Calculated properties

[revPBE] B2 LiMg, at 3 GPa: volume = 18.9 Å³ per atom
[r2SCAN] KScTi₂O₆ [Fm3̄m, #225]: volume = 11.3 Å³ per atom
[MACE-MPA-0 (machine-learned potential)] Ta₃AlC₂ MAX phase, -3% uniaxial deformation along [0001]: volume = 13.0 Å³ per atom [observed: unstrained Ta3AlC2 (P63/mmc): volume = 13.18 Å³/atom (293 K, diffraction)]
[PBE] Si7Ge [P-43m]: volume = 20.9 Å³ per atom
[MACE-MPA-0 (machine-learned potential)] ordered Ge₀.₂₅Si₀.₇₅ [P4̄m2, #115]: volume = 21.1 Å³ per atom
[PET-OMat-S (machine-learned potential)] MnPdPtNi [Pmmm, #47], at 4 GPa: volume = 13.5 Å³ per atom
[PBE] ScCu4In3O8 [C2/m], -1.6% biaxial strain in the (001) plane: volume = 13.7 Å³ per atom
[GFN1-xTB (tight binding)] Mo4SSe7 [Pm] (remark: doubtful: it relaxed to a cell whose proportions differ from the given one's by over 8%): volume = 20.0 Å³ per atom
[GFN1-xTB (tight binding)] ordered Ga₁.₅Al₀.₅O₃ [Cm, #8], under biaxial strain of -0.5% in the (010) plane: volume = 11.0 Å³ per atom
[optB88-vdW] TiSeTe [Pm]: volume = 25.7 Å³ per atom
[MACE-MPA-0+D3(BJ) (machine-learned potential)] NbFeSb [F-43m]: volume = 16.7 Å³ per atom
[PBEsol] Ta₂NbWO₈ [Imm2, #44], under biaxial strain of +1.6% in the (001) plane: volume = 11.7 Å³ per atom